Calculated properties

Compound, Symmetry, Case, expt., Theory, Remark, Result
Hf5TaC6, C2/m, -, -, r²SCAN, -, formation energy -1.05 eV per atom
monoclinic Ag2RuF6 (silver ruthenium fluoride), C2/m, -, -, HSE06, -, calculated least direct gap 2.44 eV
naldrettite (Pd2Sb), -, -, -, r²SCAN, -, formation energy -0.45 eV per atom
hexagonal RaTaSe3 (radium tantalum selenide), P6_3/mmc, -, -, r2SCAN+rVV10, -, bulk modulus 51 GPa
orthorhombic RuC4O4, Ibam, (010) surface plane, -, r2SCAN+rVV10, -, surface energy 0.08 J/m²
ferrous pseudobrookite (FeTi2O5), -, "temperature: 300, mass of: Fe, mass: 88.9", -, "Boltzmann equation in the hybrid HSE06, with Fe's mass set to 88.9", -, "mean width of the phonons, as a share of their frequency, at 300 K by the Boltzmann equation in HSE06, with one element's mass changed 3.52 %; share of the lattice thermal conductivity that is tunnelling between modes at 300 K by the Boltzmann equation in HSE06, with one element's mass changed 9.95 %; share of the heat-carrying phonons' scattering that is by four-phonon collisions at 300 K by the Boltzmann equation in HSE06, with one element's mass changed 8.3 %; free path beyond which half of the heat is carried at 300 K by the Boltzmann equation in HSE06, with one element's mass changed 49.2 nm"
hexagonal Mg2V3O8 (magnesium vanadium oxide), P6_3mc, -, -, r2SCAN+U, the magnetic order is undecided, magnetic moment 0.23 μB per atom
TmCoSi2, Cmcm, "(131) surface, no spin", -, r²SCAN, -, work function 4.30 eV
rock-salt PrN, -, -, volume = 17.07 Å³/atom (diffraction), r²SCAN, -, volume 17.7 Å³ per atom
Ag2ZnSnS4, I-4, (123) surface, -, r²SCAN, may be polar, surface energy 0.54 J/m²
ringwoodite (Mg2SiO4), -, -, "formation enthalpy = -512 kcal/mol (spinel, 298 K)", r2SCAN+U, -, formation energy -3.11 eV per atom
tetragonal Fe-Co-Al compound Fe2CoAl, P4/nmm, -, -, r²SCAN, -, magnetic moment 1.56 μB per atom